{"compound": "Ba3RhO6", "space_group": "C2/m", "method": "DFT-HSE06", "calculated Eg (direct) [eV]": 1.59}
{"compound": "InGe2TaO8", "space_group": "I-4m2", "method": "DFT-HSE06", "calculated Eg (direct) [eV]": 5.36, "calculated E_gap with SO coupling [eV]": 5.25, "calculated smallest same-k valence-to-conduction gap with SOC [eV]": 5.36}
{"compound": "MgRb2HF3", "space_group": "Immm", "method": "DFT-HSE06", "calculated Eg (direct) [eV]": 6.75, "calculated E_gap with SO coupling [eV]": 6.04}
{"compound": "RbFeF4 (rubidium iron tetrafluoride)", "space_group": "Pmmn", "method": "DFT-HSE06", "calculated Eg (direct) [eV]": 4.87}
{"compound": "AgPS3", "space_group": "C2/m", "method": "DFT-HSE06", "calculated Eg (direct) [eV]": 2.67, "calculated E_gap with SO coupling [eV]": 2.33}
{"compound": "C5H3AgN6", "space_group": "P2_1/c", "method": "DFT-HSE06", "calculated Eg (direct) [eV]": 3.03, "calculated E_gap with SO coupling [eV]": 2.55}
{"compound": "RuMgAc2O6", "space_group": "Fm-3m", "method": "DFT-r2SCAN", "calculated Eg (direct) [eV]": 0.44, "calculated E_gap with SO coupling [eV]": 0.21}
{"compound": "orthorhombic magnesium germanium nitride", "method": "DFT-HSE06", "calculated Eg (direct) [eV]": 4.14, "calculated E_gap with SO coupling [eV]": 4.14, "measured": "MgGeN2 (Pna21): band gap 4.28 eV (film, optical transmittance)"}
{"compound": "WCs2Br4F2", "space_group": "C2/m", "method": "DFT-HSE06", "calculated Eg (direct) [eV]": 1.82}
{"compound": "PuCuLiSe3", "space_group": "Cmcm", "method": "DFT-r2SCAN", "calculated Eg (direct) [eV]": 0.34, "calculated E_gap with SO coupling [eV]": 0.15}
{"compound": "Ru3Ca2O8", "space_group": "C2/m", "method": "DFT-HSE06", "calculated Eg (direct) [eV]": 1.84}
{"compound": "NaTmC2O6", "space_group": "C2/c", "method": "DFT-r2SCAN", "remark": "4f levels left out", "calculated Eg (direct) [eV]": 4.90}
{"compound": "FrCdCmSe3", "space_group": "Cmcm", "method": "DFT-HSE06", "calculated Eg (direct) [eV]": 2.88, "calculated E_gap with SO coupling [eV]": 2.69}
{"compound": "Sn2Zn2SbAs3", "space_group": "C2", "method": "GW (G₀W₀@HSE06)", "calculated Eg (direct) [eV]": 0.62, "spectral weight of the quasiparticle peak at the VBM": 0.76, "QP renormalization factor Z_CBM": 0.77, "calculated E_gap with SO coupling [eV]": 0.52, "calculated smallest same-k valence-to-conduction gap with SOC [eV]": 0.52}
{"compound": "CdTlBrCl2", "space_group": "Cmcm", "method": "DFT-HSE06", "calculated Eg (direct) [eV]": 3.79, "calculated E_gap with SO coupling [eV]": 3.59, "calculated smallest same-k valence-to-conduction gap with SOC [eV]": 3.77}
{"compound": "UCs2As2O9", "space_group": "Pmmn", "method": "DFT-HSE06", "calculated Eg (direct) [eV]": 4.69, "calculated E_gap with SO coupling [eV]": 4.42, "calculated smallest same-k valence-to-conduction gap with SOC [eV]": 4.42}
{"compound": "Mg(H2PO4)2·2H2O", "space_group": "P2_1/c", "method": "GW (G₀W₀@r2SCAN)", "calculated Eg (direct) [eV]": 9.62, "spectral weight of the quasiparticle peak at the VBM": 0.82, "QP renormalization factor Z_CBM": 0.88}
{"compound": "Bi4SrS7", "space_group": "Cm", "method": "GW (G₀W₀@r2SCAN)", "calculated Eg (direct) [eV]": 1.83, "spectral weight of the quasiparticle peak at the VBM": 0.76, "QP renormalization factor Z_CBM": 0.79, "calculated E_gap with SO coupling [eV]": 1.15, "calculated smallest same-k valence-to-conduction gap with SOC [eV]": 1.31}
{"compound": "BeHg3Te4", "space_group": "P-43m", "method": "DFT-HSE06", "calculated Eg (direct) [eV]": 0.93, "calculated E_gap with SO coupling [eV]": 0.63, "calculated smallest same-k valence-to-conduction gap with SOC [eV]": 0.63}
{"compound": "VPuTlO6", "space_group": "C2", "method": "DFT-HSE06", "calculated Eg (direct) [eV]": 2.74}
{"compound": "CrCuSrS3", "space_group": "P2_1/m", "method": "DFT-HSE06", "calculated Eg (direct) [eV]": 1.48}
{"compound": "Zn2AlSbO12H12", "space_group": "P-3", "method": "DFT-HSE06", "calculated Eg (direct) [eV]": 5.25, "calculated E_gap with SO coupling [eV]": 4.80, "calculated smallest same-k valence-to-conduction gap with SOC [eV]": 5.25}
{"compound": "AlAuS2", "space_group": "C2", "method": "DFT-r2SCAN", "calculated Eg (direct) [eV]": 2.22, "calculated E_gap with SO coupling [eV]": 1.78}
{"compound": "BaLi3Sb2", "space_group": "C2/m", "method": "r2SCAN+rVV10", "calculated Eg (direct) [eV]": 0.71, "calculated E_gap with SO coupling [eV]": 0.19}